| Compound | Symmetry | Method | Remark | Result | expt. |
|---|---|---|---|---|---|
| Be5Zr | P6/mmm | vdW-DF-cx | doubtful: the result may have an error that comes from the set-up or the analysis | elastic constant C44 160.3 GPa; Poisson's ratio (Hill average) 0.116; longitudinal speed of sound in a polycrystal 8.789 km/s; transverse speed of sound in a polycrystal 5.795 km/s; elastic Debye temperature 864.1 K | - |
| CrLi₂F₆ | P4₂/mnm | PET-OMat-S (machine-learned potential) | - | elastic constant C44 18.73 GPa | - |
| Pt₂NiRu | P4/mmm | PET-OMat-S (machine-learned potential) | - | elastic constant C44 110.2 GPa; Poisson's ratio (Hill average) 0.320; longitudinal speed of sound in a polycrystal 4.771 km/s; transverse speed of sound in a polycrystal 2.457 km/s; elastic Debye temperature 339.5 K | - |
| AlZnSc₂ | P4/mmm | SevenNet-l3i5 (machine-learned potential) | - | elastic constant C44 43.86 GPa; Poisson's ratio (Hill average) 0.361; longitudinal speed of sound in a polycrystal 5.344 km/s; transverse speed of sound in a polycrystal 2.495 km/s; elastic Debye temperature 314.0 K | - |
| GaB3N2As2 | P3m1 | GFN1-xTB (tight binding) | - | elastic constant C44 84.08 GPa | - |
| GaCaLiP₂ | I-4m2 | PBEsol | - | elastic constant C44 -4.29 GPa | - |
| GaTiCl₆ | R3 | rVV10 | - | elastic constant C44 5.88 GPa; largest spin moment on one atom 0.629 μB; Poisson's ratio (Hill average) 0.282 | - |
| Zr₄CaO₈ | R-3m | SevenNet-0 (machine-learned potential) | - | elastic constant C44 15.80 GPa; Poisson's ratio (Hill average) 0.303; longitudinal speed of sound in a polycrystal 4.787 km/s; transverse speed of sound in a polycrystal 2.546 km/s; elastic Debye temperature 339.0 K | - |
| ordered Sn₀.₂₅Ge₀.₇₅Te | R-3m | PET-OMat-S (machine-learned potential) | - | elastic constant C44 43.04 GPa; Poisson's ratio (Hill average) 0.236; longitudinal speed of sound in a polycrystal 3.528 km/s; transverse speed of sound in a polycrystal 2.074 km/s; elastic Debye temperature 224.2 K | Sn0.25Ge0.75Te (alloy, R3m): longitudinal speed of sound 3 km/s (resonant ultrasound spectroscopy), transverse speed of sound 1.6 km/s (resonant ultrasound spectroscopy); Sn0.25Ge0.75Te (alloy, R3m): Poisson's ratio 0.29 (resonant ultrasound spectroscopy at room temperature) |
| GeBiSbSe4 | R3m | PET-OMat-S (machine-learned potential) | doubtful: it relaxed to a cell whose proportions differ from the given one's by over 8% | elastic constant C44 7.75 GPa; Poisson's ratio (Hill average) 0.369; longitudinal speed of sound in a polycrystal 2.765 km/s; transverse speed of sound in a polycrystal 1.258 km/s; elastic Debye temperature 142.8 K | - |
| Hf₂SnBaO₆ | P4/mmm | SevenNet-l3i5 (machine-learned potential) | - | elastic constant C44 58.83 GPa; Poisson's ratio (Hill average) 0.290; longitudinal speed of sound in a polycrystal 5.719 km/s; transverse speed of sound in a polycrystal 3.110 km/s; elastic Debye temperature 423.2 K | - |
| Sn₂AgAu | P-3m1 | PET-MAD-S 1.6 (machine-learned potential) | - | elastic constant C44 22.41 GPa; Poisson's ratio (Hill average) 0.350; longitudinal speed of sound in a polycrystal 3.096 km/s; transverse speed of sound in a polycrystal 1.485 km/s; elastic Debye temperature 174.3 K | - |